DFT results

Formula  Symmetry  System  observed  Theory  Remark  Result
N-niobium pentoxide  -  -  Nb2O5 (Ta2O5 type): formation enthalpy = -1904 kJ/mol (298 K)  hybrid DFT (HSE06)  -  formation energy -2.75 eV/atom
chrome carbide  Cmcm  -  Cr3C2 (Pnma): shear modulus = 182 GPa (polycrystal, ultrasonic interferometry); Cr3C2 (orthorhombic, Pnma): Young's modulus = 373 GPa (ceramic)  DFT (r2SCAN)  -  shear modulus 151 GPa; Young's modulus 373 GPa
fcc tin  -  (1 0 0) surface plane  Sn (phase not stated): mean surface energy = 0.68 J/m² (at melting point)  DFT (r2SCAN)  -  surface energy 0.34 J/m2
K₂GeTe₄  P2₁/c  -  volume = 37.42 Å³/atom (diffraction)  r2SCAN+rVV10  -  volume 36.8 Å³/atom
Ta6Cr3Co3C2  Imm2  (101) surface  -  DFT (r2SCAN)  on the TaCo side of (101), N next to Ta, H to Co and Ta  barrier to splitting adsorbed NH3 in r2SCAN 0.71 eV; transition-state energy for splitting NH3 in r2SCAN -0.689 eV
Pd₄Cu₃Sb  P4/mmm  -  -  r2SCAN+rVV10  -  calculated band gap 0.00 eV
AgZnGaSe₃  Cm  neutral Zn-site vacancy  -  DFT (r2SCAN)  unsure  change of the net moment by a vacancy 0.00 μB
NbCoBe  Imma  -  -  DFT (PBEsol)  -  net magnetic moment 0.00 μB/atom